First-principles data

When rocksalt common salt in Fm-3m (keeping the AgCl lattice) is calculated with GGA-PBE (remark: without LO-TO splitting), the highest zone-center phonon is 172 cm-1. As measured, NaCl (Fm-3m) has a highest zone-centre phonon of 164 cm⁻¹ (film, far-infrared transmission).
We ran GGA-PBEsol on C15 Co2Nb ((001) biaxial strain, ε = -1%) and found that its density of states within about 0.2 eV of the Fermi level is 1.629 states/eV per atom.
We ran PET-OMat-S (machine-learned potential) on Al2NbCs3B3 in P-62m and found that its volume is 26 Å³/atom.
We ran GFN1-xTB (tight binding) on boron monophosphide in R-3m and found that its shear modulus (Hill average) is 125.2 GPa, its Young's modulus (Hill average) is 299.1 GPa, its elastic constant C11 is 325.7 GPa, its elastic constant C12 is 73.40 GPa, its elastic constant C13 is 67.15 GPa and its elastic constant C33 is 407.7 GPa. In the lab, BP (F-43m) shows a shear modulus of 136 GPa and a Young's modulus of 324 GPa.
When ordered Zr0.5Ti0.5S2 in P2_1/m is calculated with GGA-PBEsol, the volume is 18 Å³/atom.
We ran PET-OMat-S (machine-learned potential) on CoFeCaSb2 in I-4m2 (remark: not the ground state) and found that its bulk modulus is 72 GPa.
We ran DFT-LDA on ordered In0.5Ga0.5As in R-3m and found that its lowest optical phonon at the zone centre (negative if imaginary) is 84.04 cm⁻¹.
We ran GGA-PBE on Cr17Nd2C3 in R-3m and found that its formation energy is 0.1 eV/atom.
We ran GGA-PBE on ZrSiN2O in P2_1 and found that its calculated smallest direct gap is 3.243 eV.
We ran PBE+D3(BJ) on NiClI in R3m (under 4 GPa) (remark: without LO-TO splitting) and found that its highest zone-center phonon is 238 cm-1.
We ran SCAN on CuPt-ordered GaAlAs2 in R3m and found that its calculated band gap is 1.2 eV.
When NiTiO3 in R3c is calculated with PET-OMat-S (machine-learned potential), the volume is 10 Å³/atom. In the lab, NiTiO3 (R-3) shows a volume of 10.08 Å³/atom (diffraction).
We ran r2SCAN meta-GGA on L12 InPt3 and found that its volume is 16 Å³/atom. In the lab, it shows a volume of 15.86 Å³/atom (diffraction).
We ran SevenNet-0+D3(BJ) (machine-learned potential) on GaB5N6 in P-62m (-2.4% biaxial strain in the (11-20) plane) and found that its volume is 10 Å³/atom.
When InBiS2 in P-6m2 (at 1.5 GPa) is calculated with r²SCAN+SOC, the mean Fermi velocity is 4.065 10⁵ m/s.
We ran LDA+U on BST 50/50 in P4/mmm and found that its calculated band gap is 2.1 eV. In the lab, Ba0.5Sr0.5TiO3 (alloy, Pm-3m) shows an optical gap of 3.96 eV (film).